First-principles data

PET-OMat-S (machine-learned potential) predicts that In2Si2O7 (C2/m) (at 12 GPa) has an atomic volume of 11.6 A^3/atom. Experimentally, In2Si2O7 (C2/m) at ambient pressure has a volume of 11.89 Å³/atom (300 K, diffraction). MACE-MPA-0 (machine-learned potential) gives EuHfKO<sub>6</sub>W (F-43m) (at 1.5 GPa) an atomic volume of 13.6 A^3/atom. SevenNet-l3i5 (machine-learned potential) gives GaIn<sub>3</sub>N<sub>4</sub> (P-43m) an atomic volume of 14.9 A^3/atom. GGA-PBEsol predicts that AgAl<sub>6</sub>AuHf<sub>4</sub> (C2/m) (+1% biaxial strain in the (001) plane) has an atomic volume of 17.3 A^3/atom. GGA-PBEsol predicts that GeNa<sub>2</sub>O<sub>3</sub> (Cmc2<sub>1</sub>) has an atomic volume of 13.9 A^3/atom. In the lab, it shows a volume of 13.78 Å³/atom (diffraction). DFT-LDA predicts that BiBr (C2/m) has an atomic volume of 32.7 A^3/atom. MACE-MPA-0 (machine-learned potential) gives MgS<sub>2</sub>Zn (Cm) (-1.2% biaxial strain in the (001) plane) an atomic volume of 21.4 A^3/atom. rev-vdW-DF2 predicts that CGeSi<sub>2</sub> (P-6m2) has an atomic volume of 21.1 A^3/atom. r²SCAN gives zinc-blende InN an atomic volume of 15.6 A^3/atom. Experimentally, InN (P63mc) has a volume of 15.39 Å³/atom (diffraction). GGA-PBEsol predicts that AlLaSe<sub>3</sub> (R-3c) has an atomic volume of 23.3 A^3/atom. GGA-PBEsol gives Fe2Co3Ga (P4/mmm) an atomic volume of 11.1 A^3/atom. DFT-LDA predicts that F<sub>4</sub>LiNi (Cmmm) has an atomic volume of 9.5 A^3/atom. MACE-MPA-0+D3(BJ) (machine-learned potential) gives GaInTe<sub>2</sub> (P-6m2) an atomic volume of 32.3 A^3/atom. PET-OMat-S+D3(BJ) (machine-learned potential) predicts that WMoSe4 (P-6m2) (-1.6% biaxial strain in the (0001) plane) has an atomic volume of 19.4 A^3/atom. DFT-LDA gives cubic GeTe (Fm-3m) an atomic volume of 25.0 A^3/atom. In experiments on it, the volume is 26.81 Å³/atom (diffraction). GGA-PBE gives GeO<sub>6</sub>Si<sub>2</sub> (C2) (-1.5% uniaxial strain along [001]) an atomic volume of 13.5 A^3/atom.